First-principles data

a learned potential, harmonic, on a structure that the potential relaxed and DFT didn't run on NaAgSc2O4 (space group R-3m) finished: frequency of the softest zone-centre optic mode with a machine-learning interatomic potential (negative when imaginary) = -10 cm^-1, highest Γ-point phonon frequency without LO-TO splitting (machine-learning potential) = 641 cm^-1, lowest phonon frequency at cell-doubling wavevectors from a machine-learning potential (negative if imaginary) = -20 cm^-1, wavenumber of the largest imaginary mode from a machine-learned force field (written as negative, 0 if absent) = -20 cm^-1, upper limit of the phonon spectrum predicted by an ML potential = 685 cm^-1
effective-mass theory with HSE06 parameters and dopant level run on Si with 1.5×10¹⁴ cm⁻³ B at +0.5% strain finished: binding energy = 35.0 meV, RMS radius = 2.98 nm
r2SCAN run on Si: silicon with 1 In and 2 Si added, in charge state +2, structure 913acc finished: energy difference ΔE with respect to the starting configuration = -0.02 eV
r2SCAN+rVV10 run on lanthanum sulfobromide (LaSBr) (space group R-3m, No. 166) finished: cell volume per atom = 30 Å³ per atom
r2SCAN+rVV10 run on Pt2K (space group Imma, No. 74), spin-unpolarized finished: ΔEf = 0.2 eV/atom
r2SCAN run on lanthanum copper oxysulfide (LaCuOS) (space group P4/nmm, No. 129) finished: calculated Eg^dir = 1.93 eV [lab value: band gap = 3.1 eV]
VASP (PBEsol, Makov-Payne) run on three-coordinated fluorine in 4.6-nm-thick HfO2 on top of 1.6-nm-thick SiO2 with a dipole potential step of −0.2 V finished: Eb = 0.000 eV, log10 of the threshold voltage shift in mV = -0.0614, common logarithm of the gate leakage in amperes per square centimeter = -5.42, log10(RTN/µV) = 2.57
PBEsol run on AlGaAs2 on GaAs at −0.4% strain, anion first finished: barrier strain magnitude = 0.532 %
r2SCAN run on zircon scandium orthovanadate finished: crystallographic density Dx = 3.78 g/cm^3, signed distance to the hull of all other phases (positive above) = -55 meV atom⁻¹, cohesive energy of the solid = 6.48 eV/atom [lab value: density = 3600 kg/m³, or 3.6 g/cm³]
r2SCAN run on dysprosium orthoborate (DyBO3) (space group P-1, No. 2) finished: crystallographic density Dx = 7.26 g/cm^3, signed distance to the hull of all other phases (positive above) = 45 meV atom⁻¹ [lab value: DyBO3 (χ-DyBO3 (triclinic), P-1): density = 7.113 g/cm³ (polymorph made under high pressure)]
the study of doping limits (r2SCAN, against HSE06's band edges) run on wurtzite boron monoarsenide (space group P63mc, No. 186) finished: p-type Fermi-level pinning energy above the valence-band maximum = -1.28 eV, depth of the n-type pinning level below the bottom of the conduction band = -0.04 eV
r2SCAN+rVV10 run on RbGeI3 (space group Cc) finished: ΔEf = -0.9 eV/atom
PBEsol run on Ca3TeO6 (space group P21/c) finished: calculated Eg^dir = 3.83 eV
r2SCAN, against HSE06's band edges run on PbRb4O4 (space group P-1, No. 2), interstitial hydrogen atom finished: donor level of interstitial hydrogen below the conduction-band minimum = 1.44 eV, ionization energy of the deepest defect level, measured from the nearer band edge = 1.44 eV
r2SCAN+rVV10 run on ZnBa2Cl6 (space group P21, No. 4) finished: magnetic moment per atom = 0.0 μ_B/atom
PET-MAD run on ZnRhLa (101) (space group Pnma, No. 62) finished: adsorption energy of intact CH4 from a machine-learned potential, with geometries optimized by the same potential = -0.27 eV, co-adsorption energy of neighbouring CH4 fragments from a machine-learning interatomic potential at its own optimised geometries = -0.41 eV